Computed values

Task: estimate the HSE06 result for Zr2Te (space group Cmcm) (+3% biaxial strain in the (010) plane, other dimensions held).
Answer: electronic density of states near the Fermi level (within about 0.2 eV) 0.430 states/eV per atom, strain energy 28.49 meV per atom and half-trace of the in-plane stress tensor (compression negative) 6.425 GPa

Q: What does LDA give for CsCl-type CsBr (space group Pm-3m) (-2.4% biaxial strain in the (110) plane)?
A: The computed energy gap is 4.39 eV.
Measurements on unstrained CsBr (CsCl type, Pm-3m) find a band gap of 7.3 eV (mostly low-temperature values).

Task: estimate the r2SCAN result for Cr3Ti5 (space group P4/mmm).
Answer: mass density 5.537 g/cc, mean NN distance 2.568 Å, unit-cell parameter a 3.070 Å, c 12.58 Å and average first-shell bond length around the Ti site 2.871 Å

Q: What does PBEsol give for Ni5Pd2Zn (space group I4/mmm)?
A: The average volume per atom is 11.8 Å³/atom.

Q: What does r2SCAN give for Ta2O5 (space group Pbam)?
A: The unit-cell parameter a is 5.637 Å, the cell length b is 12.04 Å, the c is 3.569 Å, the mass density is 6.060 g/cc and the mean NN distance is 1.863 Å.
In experiments on Ta2O5 (phase not stated), the density is 8.02 g/cm³.

Q: What does HSE06 give for CsSbTe2 (space group R3m) (+3.6% shear strain between [0001] and [11-20]) (remark: doubtful)?
A: The harmonic average of the effective mass of holes over crystal directions is 1.268 mₑ.

Q: What does HSE06+D3 give for SiSe2 (space group I4/mcm)?
A: The average volume per atom is 32.8 Å³/atom.
Experiment gives SiSe2 (Ibam) a volume of 28.25 Å³/atom (diffraction).

Q: What does PBEsol give for ZnCu2Pt2 (space group R-3m)?
A: The average volume per atom is 13.4 Å³/atom.

Task: estimate the PET-MAD-S 1.6 (machine-learned potential) result for AgRu5Nb4 (space group C2/m).
Answer: bulk elastic modulus 194 GPa

Q: What does PBEsol give for CoCr3 (space group Pm-3n) (+1.6% uniaxial strain along [001])?
A: The total magnetic moment per atom is 0.34 Bohr magnetons per atom.

Q: What does r2SCAN give for Al2K2Se3S (space group Pm)?
A: The average volume per atom is 31.7 Å³/atom.

Task: estimate the PBEsol result for PdNb2 (space group Fmmm).
Answer: average volume per atom 16.4 Å³/atom